Calculated properties

At the r²SCAN level, CaLa$_2$O$_6$Zr (Ibca) shows a volume of 16.1 Å³/atom. According to r²SCAN, AsBa$_2$O$_6$Y (Fm$\bar{3}$m) has a density of 6.45 g/cm³, an energy above competing phases of 54 meV/atom and a cohesive energy of 5.65 eV/atom. At the HSE level, Mn$_2$O$_5$P (C2/c) shows a calculated least direct gap of 2.33 eV and a density of 3.99 g/cm³. At the r²SCAN level, As$_4$BaPd$_2$ (I4/mmm) shows a density of 6.51 g/cm³, an energy above competing phases of 115 meV/atom, a cohesive energy of 3.67 eV/atom and a states at Fermi level of 0.30 per eV per atom. At the r2SCAN+U level, AlCoFe$_4$O$_8$ (C2/m) shows a largest atomic moment of 3.92 μB, a magnetisation of 0.32 T and a lead of parallel spins over the best other order of -128 meV per magnetic atom. According to r2SCAN+rVV10, Zr2N (P42/mnm) has a magnetic moment of 0.00 μB/atom. According to r2SCAN+rVV10, zinc thioindate (I$\bar{4}$2m) has a magnetic moment of 0.00 μB/atom. According to r²SCAN, LiO$_6$OsW (R3) has a formation energy of -1.83 eV/atom. According to HSE, B$_2$Li$_2$O$_5$Zn (P2$_1$/c) has a formation energy of -2.27 eV/atom. At the r²SCAN level, N$_2$SrZr (I$\bar{4}$2d) shows a volume of 17.8 Å³/atom. At the r²SCAN level, CoEuO$_2$ (P4/mmm) shows a largest atomic moment of 6.45 μB, a magnetisation of 1.15 T, a size of the spin polarisation at Fermi level of 86 % and a lead of parallel spins over the best other order of -29 meV per magnetic atom. According to r²SCAN, La$_2$O$_6$Re (P2$_1$/c) (remark: the magnetic order is undecided) has a magnetic moment of 0.11 μB/atom. According to r²SCAN, europium thioaluminate (Cccm) has a bulk modulus of 41 GPa. According to r²SCAN, MnNi$_2$Pt (I4/mmm) has a formation energy of -0.28 eV/atom. At the r2SCAN+rVV10 level, CsAg3S2 (C2/m) shows a density of 6.08 g/cm³, an energy above competing phases of -16 meV/atom and a cohesive energy of 3.25 eV/atom. According to r²SCAN, Li$_3$O$_5$SrTa (P$\bar{1}$) has a density of 5.21 g/cm³, an energy above competing phases of 87 meV/atom and a cohesive energy of 5.57 eV/atom. At the r2SCANh level, Mg2SnP2Te (P3) shows a magnetic moment of 0.00 μB/atom. At the r²SCAN level, IrSn (P2$_1$3) shows a bulk modulus of 189 GPa. According to GGA-PBE, LaO$_6$SiTa (C222$_1$) has a formation energy of -3.04 eV/atom. At the GGA-PBEsol level, C$_2$CsN$_2$RbS$_2$ (Pmm2) shows a calculated band gap of 3.45 eV. At the r²SCAN level, niobium(V) fluoride (C2/m) shows a calculated least direct gap of 5.84 eV. According to HSE06+D3, boron fluoride oxide (Pmn2$_1$) has a calculated band gap of 11.18 eV. According to vdW-DF3-opt2, Bi$_2$Cl$_3$CuS$_2$ (C2/m) has a density of 6.10 g/cm³ and an energy above competing phases of 14 meV/atom. At the r²SCAN level, Ca$_2$MnSb$_2$ (Ibam) shows a largest atomic moment of 4.02 μB, a magnetisation of 0.00 T and a lead of parallel spins over the best other order of -219.6 meV per magnetic atom. At the HSE level, ZnNi2TeO6 (R3) shows a calculated band gap of 3.02 eV. At the optB86b-vdW level, LiRhSe$_2$ (P$\bar{3}$m1) shows a volume of 17.8 Å³/atom. According to r2SCAN+rVV10, Cl$_6$Mo$_3$Te$_6$W$_2$ (P1) has a formation energy of -0.64 eV/atom. According to r²SCAN, the (20-21) surface of MoOs2B (P-6m2) has a surface energy of 3.19 J/m2. According to r2SCAN+U, Cl$_6$Mn$_2$Na (C2/m) has a formation energy of -1.56 eV/atom. According to r²SCAN, NiO$_4$Te (I4$_1$/a) has a magnetic moment of 0.00 μB/atom. As measured, SrLaCrO4 (tetragonal K2NiF4-type layered perovskite, I4/mmm) has an ordered moment of 2.25 μB (single crystal, for Cr, 4 K, single-crystal neutron diffraction). According to GGA-PBE, the strontium lanthanum chromium oxide SrLaCrO4 (I4mm, No. 107) has a largest atomic moment of 2.17 μB, a magnetisation of 0.00 T and a lead of parallel spins over the best other order of -151 meV per magnetic atom. According to r²SCAN, NbVSe4 (P-6m2) has a density of 5.65 g/cm³, an energy above competing phases of 23 meV/atom, a cohesive energy of 4.45 eV/atom and a states at Fermi level of 0.20 per eV per atom.